- NiAs-type MnTe, -2% biaxial strain parallel to (0001): PET-OMat-S (machine-learned potential) (remark: doubtful: it relaxed to a cell whose proportions differ from the given one's by over 8%) V/N 23.0 Å^3/atom [experiment: unstrained MnTe (P63/mmc): volume 25.70 Å³/atom (300 K, diffraction)]
- AlSc3O6 [No. 8]: DFT-PBEsol V/N 11.2 Å^3/atom
- Cs2Au2Br5I [No. 42]: PET-MAD-S 1.6 (machine-learned potential) V/N 35.8 Å^3/atom
- TiTaCo8Cu2 [No. 160], uniaxial [0001] strain of -2%: MACE-MPA-0 (machine-learned potential) V/N 12.0 Å^3/atom
- Au3Cu3Sn2 [No. 38], uniaxial [010] strain of -1.5%: DFT-r2SCAN V/N 17.0 Å^3/atom
- Pt3Ni3Ge2Si [No. 6]: DFT-PBEsol V/N 13.3 Å^3/atom
- SrSnO3 [No. 148], uniaxial [0001] strain of -2%: rigid-ion Morse (force field) V/N 14.7 Å^3/atom [experiment: unstrained SrSnO3 (Pnma): volume 13.13 Å³/atom (diffraction)]
- Sr2HfRuO6 [No. 127]: DFT-PBE V/N 13.1 Å^3/atom
- Ga3AlPBi3 [No. 8]: DFT-PBE V/N 29.9 Å^3/atom
- Ga5BAs6 [No. 8]: DFT-PBE V/N 22.0 Å^3/atom
- MnFe5Se6 [No. 164], +2.4% biaxial strain parallel to (0001): MACE-MPA-0 (machine-learned potential) V/N 16.8 Å^3/atom
- PdCd3 [No. 221], uniaxial [001] strain of -1.5%: vdW-DF2 V/N 21.1 Å^3/atom
- Ni3Ag3Al2 [No. 25], +2% biaxial strain parallel to (001): PET-OMat-S (machine-learned potential) V/N 14.4 Å^3/atom
- NaAgSe [P4/nmm], +0.75% biaxial strain in the (001) plane: PBE+D3(BJ) V/N 21.1 Å^3/atom
- SnO2 [No. 137]: DFT-r2SCAN V/N 11.4 Å^3/atom [experiment: SnO2 (P42/mnm): volume 11.97 Å³/atom (diffraction)]
- In3GaO6 [No. 146], -1% biaxial strain parallel to (0001): PET-OMAD-S (machine-learned potential) V/N 11.8 Å^3/atom
- W3Mo2 [No. 69], -2% biaxial strain parallel to (001): PET-MAD-S 1.6 (machine-learned potential) V/N 15.5 Å^3/atom
- ScHf4N5 [No. 87]: DFT-PBE V/N 11.6 Å^3/atom
- CaPbTe2 [No. 123]: PET-MAD-S 1.6 (machine-learned potential) V/N 33.8 Å^3/atom
- Sr2OI2 [No. 65]: DFT-PBE V/N 31.8 Å^3/atom [experiment: Sr2OI2 (Ibam): volume 31.09 Å³/atom (173 K, diffraction)]
- Mo2Se3Te [No. 156], uniaxial [0001] strain of -1.5%: PBE+D3(BJ) V/N 20.5 Å^3/atom
- CaPd5 [No. 191], +0.8% biaxial strain parallel to (0001): DFT-r2SCAN V/N 18.1 Å^3/atom [experiment: unstrained CaPd5 (P6/mmm): volume 16.15 Å³/atom (diffraction)]
- MoSn2S3Se3 [No. 8]: rev-vdW-DF2 V/N 23.6 Å^3/atom
- Li2TaNbO6 [No. 25]: MACE-MPA-0 (machine-learned potential) V/N 13.0 Å^3/atom
- wurtzite GaP [No. 186]: BLYP V/N 22.0 Å^3/atom [experiment: GaP (F-43m): volume 20.24 Å³/atom (diffraction)]
- InGa2AlO6 [R3], +1% biaxial strain in the (0001) plane: MACE-MPA-0 (machine-learned potential) V/N 10.5 Å^3/atom
- Ta3WN4 [No. 44], +2% biaxial strain parallel to (010): DFT-r2SCAN V/N 11.0 Å^3/atom
- WTi3SSe7 [No. 156]: GFN1-xTB (tight binding) (remark: doubtful: it relaxed to a cell whose proportions differ from the given one's by over 8%) V/N 18.7 Å^3/atom
- LuNbO4 [No. 115]: PET-MAD-S 1.6 (machine-learned potential) V/N 11.0 Å^3/atom
- B1 SrS: DFT-r2SCAN V/N 27.7 Å^3/atom [experiment: volume 27.14 Å³/atom (diffraction)]
- In3PAsSb [No. 8]: DFT-PBEsol V/N 29.2 Å^3/atom
- Mn4Co8Ga3Si [R-3m]: DFT-PBE V/N 11.5 Å^3/atom